{"compound": "monoclinic InSbSe2", "space_group": "No. 15", "method": "WC", "density of electronic states g(E) within roughly 0.2 eV on either side of the Fermi level [states/eV per atom]": 0.219}
{"compound": "CuGa3As2Se2", "space_group": "P-4m2", "method": "TM", "formation energy [eV atom⁻¹]": -0.34}
{"compound": "xenotime-type LuPO4", "method": "DFT (PBEsol)", "atomic volume [Å³ per atom]": 11.5, "lab value": "volume 11.45 Å³/atom (diffraction)"}
{"compound": "USnS", "space_group": "P4/nmm", "method": "PBEsol+SOC", "total magnetic moment per atom [μB per atom]": 0.58}
{"compound": "rhombohedral PdInSn", "space_group": "No. 160", "method": "DFT (r2SCAN)", "unit-cell edge length a [Å]": 3.384, "c-axis lattice parameter [Å]": 19.69, "crystallographic density Dx [g cm⁻³]": 8.672, "mean nearest-neighbour distance [Å]": 2.767}
{"compound": "tetragonal PrSeCl", "space_group": "No. 129", "system": "with the lattice vectors of PrTeCl", "method": "DFT (r2SCAN)", "highest spin moment of any atom [μ_B]": 1.918}
{"compound": "SrTiH4", "space_group": "R-3m", "method": "optB88-vdW", "atomic volume [Å³ per atom]": 10.7}
{"compound": "CaLaPt2Ni6B2", "space_group": "P6/mmm", "system": "+1% biaxial strain in the (0001) plane", "method": "DFT (PBEsol)", "atomic volume [Å³ per atom]": 13.4}
{"compound": "ZrTiGe2O8", "space_group": "I-4", "system": "-1.2% biaxial strain in the (001) plane", "method": "optB86b-vdW", "remark": "doubtful", "CBM effective mass [m_e]": 6.46}
{"compound": "Pb8S5Se3", "space_group": "Cm", "system": "Cm order with 50% unlike pairs", "method": "DFT (PBEsol)", "formation energy [eV atom⁻¹]": -0.54}
{"compound": "C2N2S2Se", "space_group": "Pnma", "system": "+3.6% biaxial strain in the (001) plane, other dimensions held", "method": "HSE06+D3(BJ)", "calculated minimum vertical band gap [eV]": 3.521}
{"compound": "cubic Si3As4", "space_group": "No. 215", "method": "BLYP", "remark": "without LO-TO splitting", "highest-frequency Γ mode without LO–TO splitting [cm^-1]": 389}
{"compound": "Lu3CuSiSe7", "space_group": "P63", "method": "DFT (PBEsol)", "calculated minimum vertical band gap [eV]": 1.490}
{"compound": "L12 TiCo3", "space_group": "No. 221", "system": "uniaxially strained by +2.4% along [111]", "method": "DFT (r2SCAN)", "remark": "doubtful", "atomic volume [Å³ per atom]": 11.7, "lab value": "unstrained TiCo3 (Pm-3m): volume 11.80 Å³/atom (diffraction)"}
{"compound": "cubic BaZrO3", "system": "(110) biaxial strain, ε = -1%", "method": "hybrid DFT (HSE06)", "calculated Eg [eV]": 4.67, "lab value": "unstrained BaZrO3 (cubic perovskite, Pm-3m): band gap 5.3 eV"}
{"compound": "tetragonal Ti4O4TeS3", "space_group": "No. 107", "method": "rev-vdW-DF2", "remark": "doubtful: the gap is so narrow that the bands may be inverted", "CBM effective mass [m_e]": 1.71}
{"compound": "Ba3Bi2Se7", "space_group": "I4/mmm", "method": "DFT (r2SCAN)", "atomic volume [Å³ per atom]": 33.4}
{"compound": "monoclinic Na2CdPbO4", "space_group": "No. 10", "method": "DFT (r2SCAN)", "unit-cell edge length a [Å]": 5.772, "lattice parameter b [Å]": 3.339, "c-axis lattice parameter [Å]": 5.788, "crystallographic density Dx [g cm⁻³]": 6.773, "mean nearest-neighbour distance [Å]": 2.269, "angle β between the conventional lattice vectors a and c [degrees]": 109.2}
{"compound": "Ga4AlBAs6", "space_group": "P3m1", "method": "PET-OMat-S (machine-learned potential)", "shear modulus (VRH average) [GPa]": 41.21, "Young's modulus E in the Hill approximation [GPa]": 102.6, "elastic modulus C11 [GPa]": 123.6, "elastic modulus C12 [GPa]": 41.07, "elastic modulus C13 [GPa]": 31.99, "elastic modulus C33 [GPa]": 147.4}
{"compound": "Sr2CdF6", "space_group": "Cmce", "method": "DFT (PBEsol)", "crystallographic density Dx [g cm⁻³]": 4.926, "mean nearest-neighbour distance [Å]": 2.352, "unit-cell edge length a [Å]": 16.97, "lattice parameter b [Å]": 5.649, "c-axis lattice parameter [Å]": 5.649, "mean distance d_avg of the 4 nearest atoms from the Cd site [Å]": 2.259}
{"compound": "tetragonal ordered ScRu2Ga0.5In0.5", "space_group": "No. 123", "method": "PBEsol+DMFT", "maximum PM-phase persistent d-shell moment [μ_B]": 0.183, "highest instantaneous on-site magnetic moment of the d electrons [μ_B]": 1.475, "ratio of the quasiparticle effective mass to the band mass": 1.208}
{"compound": "TaNbCo4", "space_group": "P-3m1", "method": "hybrid DFT (HSE06)", "remark": "doubtful", "formation energy [eV atom⁻¹]": -0.10}
{"compound": "monoclinic IrSeSO8", "space_group": "No. 8", "method": "r2SCAN0", "highest spin moment of any atom [μ_B]": 0.630}
{"compound": "Cd3HgSe4", "space_group": "Pm-3m", "method": "DFT (r2SCAN)", "crystallographic density Dx [g cm⁻³]": 7.657, "mean nearest-neighbour distance [Å]": 2.850, "unit-cell edge length a [Å]": 5.699, "mean distance d_avg of the 6 nearest atoms from the Se site [Å]": 2.850}